First-principles data

Al2O2(O2) (P-1) was studied in r2SCAN, where its energy of formation equals -2.50 eV per atom. Within r2SCAN, cubic Cr3B7O13Br is found to have a shear modulus of 108 GPa and a Young's modulus of 267 GPa. Li2BeC3 (#51) was studied in r2SCAN, where its density equals 2.10 g/cm³, its energy above competing phases equals 186 meV/atom, its cohesive energy equals 4.91 eV/atom and its states at Fermi level equals 0.28 per eV per atom. Within r2SCAN, BaZn4O5 (Pmn21) is found to have a density of 6.04 g/cm³, an energy above competing phases of 31 meV/atom and a cohesive energy of 4.07 eV/atom. Mg2Mo3O8 (#186) was studied in r²SCAN+U, where its volume equals 11.0 Å³ per atom. In experiments on Mg2Mo3O8 (P63mc), the volume is 10.93 Å³/atom (293 K, diffraction). Within r²SCAN+rVV10, Cu2SnPS4F (#82) is found to have a net moment of 0.00 μB per atom. Cu4TaO4 (#14) was studied in r2SCAN, where its volume equals 12.6 Å³ per atom. The (100) surface of PtTiO4 (Cmmm) was studied in r2SCAN, where its surface energy equals 1.48 J/m². Within r²SCAN+rVV10, Fe(SCN)2 (#12) is found to have a volume of 14.2 Å³ per atom. Within r2SCAN, beta1-Cu3Al (Fm-3m) is found to have a net moment of 0.00 μB per atom. Within r²SCAN+DMFT at 600 K with a fixed double counting, paramagnetic, Mn3C (#182) (double counting: fixed, bands: r2scan, kelvin: 600) is found to have a paramagnet's gap by DMFT of 0.0 eV, a lasting local moment by DMFT of 2.24 μB and an instantaneous local moment by DMFT of 2.87 μB. MgCr3S4 (#15) was studied in HSE06, where its computed band gap equals 1.72 eV.